Compound, Space group, System, Method, Remark, Result, experimental value
Sr2NiO3F, P4/nmm, -, HSE06, -, density of states within about 0.4 eV of the Fermi level 0.135 states/eV per atom; spin polarisation near the Fermi level 44.57 %; largest spin moment on one atom 0.892 μB, -
cubic silicon(IV) chloride (SiCl4), "I-43m, cubic", under 1 GPa, rev-vdW-DF2, -, volume 28.6 Å³/atom, -
tetragonal Ge2MnNiSr, "I-4m2, tetragonal", -, PBEsol, -, volume 17.9 Å³/atom, -
hexagonal B2InN3, "P63/m, hexagonal", under 2 GPa, rVV10, -, hole mass (harmonic mean over directions) 1.646 m_e, -
V2Si2O7, Fd-3m, -, r²SCAN, -, volume 8.6 Å³/atom, -
D022 vanadium trialuminide, -, -, r²SCAN, -, elastic Debye temperature 730.0 K, -
triclinic AgAl2CuS3Te, "P1, triclinic", "P1-ordered, unlike-pair fraction 50%", LDA, doubtful: it includes the strain energy of another functional's geometry, energy relative to the P1 order with 67% unlike pairs 56.33 meV/atom, -
α′-Ag3In, -, +1.2% strain applied along the [111] axis, PBEsol, -, volume 17.8 Å³/atom, unstrained Ag3In (Pm-3m): volume 17.79 Å³/atom (diffraction)
ZrNb3Ru, R3m, -, HSE06, -, density of states within about 0.2 eV of the Fermi level 0.760 states/eV per atom, -
rhombohedral BaBiO6ScSr, "R3, rhombohedral", -, LDA, -, mean electron effective mass 0.60 m_e, -
L12 AgCu3, "Pm-3m, cubic", -, optB86b-vdW, -, computed band gap 0.00 eV, -
iridium (Ir), -, -, LDA, -, elastic constant C44 303.9 GPa; Poisson's ratio (Hill average) 0.242; longitudinal speed of sound in a polycrystal 5.720 km/s; transverse speed of sound in a polycrystal 3.338 km/s; elastic Debye temperature 459.4 K, "C44 256 GPa (single crystal, 300 K), Poisson's ratio 0.26 (fcc, 298 K, annealed), longitudinal speed of sound 5.416 km/s (cubic, 0 K), transverse speed of sound 3.29 km/s (polycrystal), Debye temperature 425 K (fcc, 0 K)"